Computed values

[MACE-MPA-0+D3(BJ) (machine-learned potential)] SbSI [Pnma], biaxially strained by +1% in the (001) plane: atomic volume = 30.1 Å3/atom [measured: unstrained SbSI (Pnma): volume = 29.49 Å³/atom (diffraction)]